HSE06 gives ZnBeSe₂O₈ [P4̄, tetragonal] a calculated Eg^dir of 5.85 eV.
HSE06 gives Be₃ZnO₄ [I4̄2m, tetragonal] a calculated Eg^dir of 6.37 eV.
HSE06 gives VO₂F [Cc, monoclinic] a calculated Eg^dir of 2.94 eV.
HSE06 gives ZnCa₂P₂ [Cmc2₁, orthorhombic] a calculated Eg^dir of 2.01 eV.
HSE06 predicts that CaCI [C2/m, monoclinic] has a calculated Eg^dir of 3.90 eV.
HSE06 predicts that MgRu2O8 [P1] has a calculated Eg^dir of 0.62 eV.
HSE06 predicts that BiAuCs₂ [P4₂/m, tetragonal] has a calculated Eg^dir of 1.32 eV and a calculated band gap with SOC of 1.22 eV.
HSE06 gives PbAl2O4 [Ama2] a calculated Eg^dir of 5.27 eV and a calculated band gap with SOC of 5.02 eV.
HSE06 predicts that AlBiO₃ [Pbam, orthorhombic] has a calculated Eg^dir of 3.22 eV.
r²SCAN predicts that Li₃GeS₂ [P2/m, monoclinic] has a calculated Eg^dir of 0.83 eV.
HSE06 gives WO3 [P63] a calculated Eg^dir of 3.26 eV and a calculated band gap with SOC of 3.22 eV. Experiment gives WO3 (P21/c) a smallest direct gap of 3.5 eV (direct optical gap, photoelectrochemical) and a band gap of 2.8 eV (approximate).
HSE06 gives CrSBr [Pmmn, orthorhombic] a calculated Eg^dir of 1.78 eV. Experiment gives it an optical gap of 1.34 eV (295 K, exciton resonance from polarised reflectance).
r2SCANh gives CrHo₂O₅ [Pnma, orthorhombic] (remark: 4f levels left out) a calculated Eg^dir of 2.25 eV.
r²SCAN gives YGeO₃ [P2₁/m, monoclinic] (spin-paired calculation) a calculated Eg^dir of 4.54 eV.
HSE06 predicts that BaS₃O₉ [P2/c, monoclinic] has a calculated Eg^dir of 4.62 eV, a mass per unit volume of 2.41 g/cm3 and an energy relative to the most stable decomposition products of 36 meV per atom.
r2SCAN+D4 gives Ta₂O₃I₄ [C2/m, monoclinic] a calculated Eg^dir of 1.16 eV.